Calculated properties

At the GGA-PBEsol level, Na2LuScTe4 in P2/m, #10 shows a harmonic mean of the directional hole effective masses of 0.269 mₑ, a VRH shear modulus G of 20.72 GPa, a Hill-averaged Young's modulus of 51.68 GPa, a Poisson's ratio (Hill) of 0.247 and a longitudinal sound velocity v_l (polycrystalline) of 3.329 km s⁻¹.
According to r2SCAN meta-GGA, Fe3Co4Ge2 in P-3m1 has an average DOS within approximately ±0.2 eV of the Fermi level of 0.429 states/eV per atom, a spin polarization near E_F of -21.92 % and a largest atomic spin magnetic moment of 2.984 μ_B.
At the r2SCAN meta-GGA level, GdAgSe2 in I41md (at 3 GPa) shows a mean atomic volume of 23.7 Å3/atom.
According to r2SCAN+D3(BJ)-ATM, C6H6In2F2O4 in P-1, #2 (at a pressure of 2 GPa) has an electron effective mass m* of 0.91 mₑ.
At the r2SCAN+rVV10 level, MgSnO3 (magnesium metastannate) in P4mm, #99 (lattice fixed to that of MgTiO3) (remark: doubtful) shows a harmonic mean of the directional hole effective masses of 2.099 mₑ.
At the r2SCAN meta-GGA level, BaCuZn2 in Cmcm, #63 (+1% isotropic strain within the (100) plane) (remark: doubtful: the average over energy may be far from the value at the Fermi level itself, and can even change the other way) shows an average DOS within approximately ±0.2 eV of the Fermi level of 0.446 states/eV per atom.
According to GGA-PBEsol, SrSc2TiO6 in P4/mmm, #123 has a mean atomic volume of 12.4 Å3/atom.
At the GGA-PBEsol level, Ga4P2AsSb in P3m1 (-1.5% biaxial strain in the (0001) plane) shows a mean atomic volume of 22.2 Å3/atom.
At the MACE-MPA-0 (machine-learned potential) level, Lu3AlO6 in Cmc21 shows a ΔH_f of -3.67 eV per atom.
At the MS-PBEl level, Fe8Au in Immm, #71 (FM) shows a theoretical energy band gap of 0.00 eV.
At the HSE06 hybrid DFT level, SrAu2GeO4 in I222, #23 (uniaxial strain ∥ [010]: -2%) shows a theoretical lowest direct band-gap energy E_dir of 2.103 eV, an E_strained − E_unstrained of 2.684 meV/atom and a uniaxial stress (tension positive) of -2.403 GPa.
According to GGA-PBEsol, Fe11Si in Cmmm (spins ferromagnetic) has a total magnetic moment per atom of 1.85 μB/atom.
According to HSE06 hybrid DFT, ScSi2 (scandium disilicide) in Cmcm, #63 (remark: doubtful: it includes the strain energy of another functional's geometry) has a ΔH_f of -0.52 eV per atom.
At the GGA-PBEsol level, TiNbMo5 in Fmm2, #42 shows an average DOS within approximately ±0.2 eV of the Fermi level of 0.818 states/eV per atom.
According to PET-OMAD-S (machine-learned potential), Pd5PbSb in P4/mmm, #123 has a lowest ω_opt(Γ) (< 0 if imaginary) of 79.21 cm-1.
At the GGA-PBEsol level, Al6BAs7 in R3m, #160 shows a theoretical energy band gap of 0.32 eV.
At the r2SCAN meta-GGA level, In3Sb2As in I-4m2 (remark: without LO-TO splitting) shows a highest Γ-point phonon frequency of 196 cm-1.
At the GGA-PBEsol level, Sn5Ge6C in Pm, #6 shows a mean atomic volume of 25.1 Å3/atom.
At the GGA-PBEsol level, Hf3TiTa4Si4 in Amm2 (-3% uniaxial strain along [010], other dimensions held) shows a theoretical energy band gap of 0.00 eV.
In the lab, SrCu2GeS4 (trigonal) shows a density of 4 g/cm³ (directly measured density). According to HSE06 hybrid DFT, SrCu2GeS4 in P3_221, #154 has an a-axis length of 6.152 Å, a c of 15.28 Å, a crystal density of 4.135 g cm⁻³, an average nearest-neighbour interatomic distance of 2.349 Å, a minimum first-shell coordination distance d_min of Sr of 3.118 Å and a maximum first-shell Sr–neighbour separation r_max of 3.890 Å.
At the r2SCAN meta-GGA level, AuBi2S3F in P2_1/m, #11 (lattice fixed to that of AgBi2S3F) shows a lowest photon energy hν with α ≥ 10 μm⁻¹ of 1.441 eV, an optical reflectance for 589 nm light of 44.78 %, a real part of the complex refractive index at 589 nm of 4.144, an extinction coefficient k at 589 nm of 1.886, a real part of the complex refractive index at 193 nm of 1.323 and an extinction coefficient k at 193 nm of 2.047.
Experimentally, Co2B (I4/mcm) has a volume of 8.85 Å³/atom (diffraction). At the GGA-PBEsol level, Co2B (dicobalt boride) in I4/mcm, #140 shows a mean atomic volume of 8.4 Å3/atom.
At the HSE06 hybrid DFT level, Zr2TiCN2 in P3m1, #156 (shear strain of +2.4% between the [0001] and [1-100] directions) shows a theoretical energy band gap of 0.00 eV.
According to GGA-PBEsol, AuCu2GaS4 in Ama2, #40 has a mean atomic volume of 18.7 Å3/atom.